DFT results

compound, space group, system, measured, functional, volume [Å³ per atom]
SnGd₂S₅, "Pbam, #55", -, "volume = 20.85 Å³/atom (293 K, diffraction)", PBE+U, 22
Ti₃SiO₈, "P2/m, #10", "biaxial ε∥ = -1.2%, (001) plane", -, GFN1-xTB (tight binding), 9
Bi₂Pb₂Te₅, "Cm, #8", -, -, SevenNet-l3i5 (machine-learned potential), 38
chalcopyrite TlCuSe₂, -, "biaxial ε∥ = -0.75%, (001) plane", unstrained TlCuSe2 (I-42d): volume = 24.81 Å³/atom (diffraction), PBE+U, 27